Calculations on the Mn-Fe-Pd-Ni compound MnFe₂Pd₄Ni₅ (P4mm) with DFT-PBEsol yield a formation energy of -0.1 eV/atom.

With PET-OMat-S (machine-learned potential), we obtain for cobalt zinc fluoride (Co₃ZnF₈) (P2/m) a Hill shear modulus of 35.46 GPa, a VRH Young's modulus of 94.84 GPa, a Poisson's ratio (Voigt–Reuss–Hill average) of 0.337, a longitudinal wave velocity of the polycrystalline aggregate of 5.669 km s⁻¹, a S-wave velocity of the polycrystalline material of 2.809 km s⁻¹ and a Debye temperature derived from elastic moduli of 408.4 K.

With DFT-PBEsol, we obtain for the Au-Cu-Sn compound AuCuSn₂ (C2/m) (remark: doubtful: it includes the strain energy of another functional's geometry) a formation energy of -0.1 eV/atom.

With DFT-r2SCAN, we obtain for bismuth yttrium scandium oxide (Bi₂YScO₆) (P3m1) a m_e* of 0.53 mₑ.

Calculations on NaCl-type ZnTe (on the lattice of MnTe) with DFT-PBEsol (remark: without LO-TO splitting) yield a top zone-centre optical mode of 101 cm⁻¹. Experiment gives unstrained ZnTe (zinc blende, F-43m) a highest zone-centre phonon of 177 cm⁻¹ (single crystal, 300 K, off-resonance Raman).

With DFT-PBE, we obtain for Hf4S7Se (Pm) (remark: doubtful) a m_e* of 0.53 mₑ.

Calculations on delta-MoN (P63mc) (-1% uniaxial strain along [0001]) with DFT-r2SCAN yield an a of 5.753 Å, a length of lattice vector c of 5.585 Å, a D_calc of 9.123 g/cc, a mean NN distance of 2.138 Å, a distance from molybdenum to the closest atom in its first coordination shell of 2.127 Å and a longest Mo–X distance (X = first-shell neighbor) of 2.210 Å. As measured, unstrained MoN (hexagonal) has a density of 9.18 g/cm³ (theoretical (full) density). As measured, unstrained MoN (hexagonal, N superlattice, P63mc) has a = 5.725, c = 5.608 Å.

Calculations on ordered CaMg₁.₇₅Zn₀.₂₅ (Amm2) (-1% biaxial strain in the (001) plane) with PBE+D3(BJ) yield an average DOS within approximately ±0.4 eV of the Fermi level of 0.651 states/eV per atom.

Calculations on calcium gadolinium gallium arsenide (Ca₂GdGaAs₃) (Pnma) with PBE+U yield a formation energy of -1.0 eV/atom.

Calculations on cobalt tin silicide (Co₃Sn₃Si) (Cm) with DFT-r2SCAN yield an average DOS within approximately ±0.2 eV of the Fermi level of 0.533 states/eV per atom.

Calculations on a sheet of MnF2 with DFT-PBE yield a mean NN distance of 2.156 Å, an out-of-plane distance between the outermost atoms of 1.927 Å, an a of 3.342 Å and an avg. NN distance at the F site (3 neighbors) of 2.156 Å.

With MACE-MPA-0 (machine-learned potential), we obtain for the Ti-Nb-Co-Cu compound Ti₂NbCo₈Cu (Pmm2) (-1% biaxial strain in the (001) plane) an E_strained − E_unstrained of 1.955 meV per atom and an average in-plane normal stress (+ tensile, − compressive) of -2.563 GPa.